Formula & Symmetry & Case & Functional & Theoretical band gap E$_g$ [eV] & experiment \\
\hline
C$_7$H$_3$F$_2$N & P2$_1$/m & - & optB88-vdW & 3.44 & - \\
SnTaTi$_2$ & P4$_2$/mmc & - & optB88-vdW & 0.00 & - \\
Ca3HfGeO7 & I4mm & on the lattice of Sr3HfGeO7 & HSE06 & 3.92 & - \\
Al$_2$Ru & Fm$\bar{3}$m & - & HSE06 & 0.00 & Al2Ru (Fddd): band gap = 0.3 eV (polycrystal, 95% dense, Arrhenius fit of resistivity above 500 K) \\
Bi$_2$FeO$_6$ & Pnnm & under 10 GPa & HSE06 & 0.00 & - \\
violarite (FeNi$_2$S$_4$) & Fd$\bar{3}$m & - & optB86b-vdW & 0.00 & - \\
Pd$_9$V$_7$ & I4/mmm & lattice parameters set to Mn$_7$Pd$_9$ values & HSE06 & 0.00 & - \\
Ga$_3$In$_2$P$_4$Sb & R3m & -4.5% strain along [11$\bar{2}$0], no Poisson relaxation & BEEF-vdW & 0.00 & - \\
Co$_5$W & Cmmm & +2.4% equibiaxial strain in (001) & PBEsol+DMFT & 0.00 & - \\
MnSb$_4$Se$_8$ & R$\bar{3}$m & +2.4% equibiaxial strain in (0001) & PBEsol & 0.00 & - \\
BaPbO2 & P4/mmm & - & HISS & 1.49 & - \\
CdS$_3$Zn$_2$ & P3m1 & - & GW (G0W0@PBE) & 2.42 & - \\
chalcopyrite MgSiP2 & I-42d & -3% uniaxial strain along [110] & MS-B86bl & 1.76 & unstrained MgSiP2 (chalcopyrite, I-42d): band gap = 2.34 eV (UV-vis-NIR transmittance) \\
BiPd$_8$Sn$_2$ & C2/m & -0.8% uniaxial deformation along [100] & HSE06 & 0.00 & - \\
Co$_6$GeNi & P$\bar{6}$m2 & - & vdW-DF2 & 0.00 & - \\
CdSeO4 & Pmn2_1 & at the lattice parameters of CdSO4 & PBE0@PBE & 4.90 & - \\
C$_4$H$_7$BrClNS$_2$ & Cc & - & SCAN0 & 4.47 & - \\
Al$_2$C$_4$Ti$_3$W$_3$ & P3m1 & - & r2SCAN & 0.00 & - \\
CuGaSi2O6 & R3 & +2% biaxial strain in the (0001) plane, other dimensions held & r2SCAN & 0.39 & - \\
CoMn$_3$Ni$_4$ & P4/mmm & - & LDA & 0.00 & - \\
RhCoRu2Ni2 & Cm & at 4 GPa & HSE06 & 0.00 & - \\
MnBeSeTe & P3m1 & - & PBEsol & 0.00 & - \\
C$_4$O$_6$ & P2$_1$/c & - & HSE06+D3(BJ) & 4.91 & - \\
CsCuF6 & R-3 & - & PBEsol & 0.69 & - \\